First-principles data

MgZn3O4 (P3m1), +1% biaxial strain in the (0001) plane
functional: r2SCAN meta-GGA
volume per atom: 12 A^3/atom

L12 Ni3Ge (Pm-3m)
functional: optB88-vdW
volume per atom: 11 A^3/atom

ordered In₀.₅Ga₀.₅Se (P3̄m1, No. 164)
functional: HSE06@PBE
calculated bandgap: 1.1 eV

Pb₂ZrHfO₆ (P4mm, No. 99), (001) in-plane biaxial strain of +0.5%
functional: DFT (PBE)
ε_zz (z normal to the (001) plane): -0.513 %

SrPbO₃ (strontium metaplumbate) (Cmcm, No. 63)
functional: PBE0@PBE
calculated bandgap: 2.6 eV
expt.: SrPbO3 (Pnma): band gap = 1.76 eV (optical)

Al6P5As (P3m1)
functional: GFN1-xTB (tight binding)
modulus of rigidity (Hill average): 36.04 GPa
Young's modulus (Voigt–Reuss–Hill average): 92.11 GPa
elastic stiffness coefficient c11: 125.0 GPa
elastic stiffness coefficient c12: 45.22 GPa
elastic stiffness coefficient c13: 37.13 GPa
elastic stiffness coefficient c33: 133.0 GPa

In₂TlGaTe₄ (I222, No. 23), (100) in-plane biaxial strain of -3.6%
functional: DFT (PBEsol)
strain energy: 13.38 meV atom⁻¹
avg. in-plane stress (+ = tension): -1.789 GPa

InGa₅P₃As₃ (Pm, No. 6)
functional: DFT (PBEsol)
shortest Ga–neighbor distance in the first coordination shell: 2.352 Å
longest center-to-vertex distance in the Ga coordination polyhedron: 2.464 Å

Ru₃Ir (Pmm2, No. 25), (001) in-plane biaxial strain of +1.5%
functional: PET-OMat-S (machine-learned potential)
volume per atom: 14 A^3/atom

VSn₃S₈ (R3̄m, No. 166)
functional: r2SCAN meta-GGA
density of states within about 0.4 eV of the Fermi energy: 0.368 states/eV per atom
spin polarisation of the electronic states near the Fermi level: 69.09 %
maximum site-projected spin moment: 1.086 μ_B

InNaO (P4/mmm, No. 123), (001) in-plane biaxial strain of -0.75%
functional: DFT (PBE)
length of lattice vector a: 3.391 Å
unit-cell parameter c: 4.517 Å
mass density: 4.917 g/cm3
mean nearest-neighbour (NN) spacing: 2.305 Å
shortest O–neighbor distance in the first coordination shell: 2.259 Å
longest center-to-vertex distance in the O coordination polyhedron: 2.398 Å

Zr₂WMoN₄ (Cm, No. 8)
functional: r2SCAN meta-GGA
length of lattice vector a: 12.71 Å
unit-cell edge length b: 2.991 Å
unit-cell parameter c: 5.114 Å
mass density: 9.649 g/cm3
mean nearest-neighbour (NN) spacing: 2.205 Å
β (conventional cell): 113.4 degrees